formula, symmetry, system, functional, remark, maximum zone-center phonon frequency (no LO-TO splitting) [cm⁻¹], lab value
MoSeTe, R3m, -, PET-OMat-S+D3(BJ) (machine-learned potential), without LO-TO splitting, 321, -
epsilon-TiH₂, No. 139, shear strain of +3.38% between the [001] and [110] directions, DFT (PBEsol), without LO-TO splitting, 1371, -
TiAgAl₂, No. 123, -, DFT (PBE), without LO-TO splitting, 322, -
GaAl₃Sb₄, No. 115, -, DFT (PBEsol), without LO-TO splitting, 335, -
defect chalcopyrite ZnAl₂Se₄, -, -, DFT (PBEsol), without LO-TO splitting, 373, -
MgZn₂SeTe₂, No. 119, -, DFT (PBEsol), without LO-TO splitting, 298, -
TiAl₂, No. 63, -, PET-OMAD-S (machine-learned potential), without LO-TO splitting, 340, -
rock-salt RbCl, Fm-3m, -, DFT (PBEsol), without LO-TO splitting, 113, "RbCl (Fm-3m): highest zone-centre phonon = 118 cm⁻¹ (film, far-infrared transmission)"
TaAg₃, No. 221, -, EAM (force field), without LO-TO splitting, 183, -
L12 TiPd₃, -, -, PET-OMat-S (machine-learned potential), without LO-TO splitting, 205, -
rocksalt ScN, No. 225, "+2.25% biaxial strain in (001), no Poisson relaxation", DFT (r2SCAN), without LO-TO splitting, 307, "ScN (Fm-3m): highest zone-centre phonon = 340.7 cm⁻¹ (film, spectroscopic ellipsometry)"
cubic antiperovskite Ca₃NSb, -, -, DFT (PBEsol), without LO-TO splitting, 318, -
B2 CoAl, No. 221, under 12 GPa pressure, DFT (PBEsol), without LO-TO splitting, 376, -
MgHgS₂, No. 115, -, DFT (PBEsol), without LO-TO splitting, 347, -
Li₂MgTl, No. 225, -, PET-OMAD-S (machine-learned potential), without LO-TO splitting, 317, -
Zn₂SSe, No. 156, -, Stillinger-Weber (force field), without LO-TO splitting, 445, -
hexagonal close-packed Y, -, -, DFT (PBE), without LO-TO splitting, 152, -
ScAlN₂, No. 115, "-2.4% biaxial strain in (001), no Poisson relaxation", DFT (PBEsol), without LO-TO splitting, 700, -
AgCuIn, No. 216, -, DFT (r2SCAN), without LO-TO splitting, 178, -
YSc₂InN₄, No. 65, -, DFT (PBEsol), without LO-TO splitting, 621, -
wurtzite GaN, No. 186, -0.75% (0001) biaxial strain, DFT (PBEsol), without LO-TO splitting, 687, "unstrained GaN (P63mc): highest zone-centre phonon = 692 cm⁻¹ (300 K, inelastic x-ray scattering)"
LaIn₃, No. 221, -, DFT (PBE), without LO-TO splitting, 132, -
LiBSiO₄, No. 82, -0.8% (001) biaxial strain, DFT (PBEsol), without LO-TO splitting, 977, -
WRuSi, No. 216, -, DFT (PBEsol), without LO-TO splitting, 319, -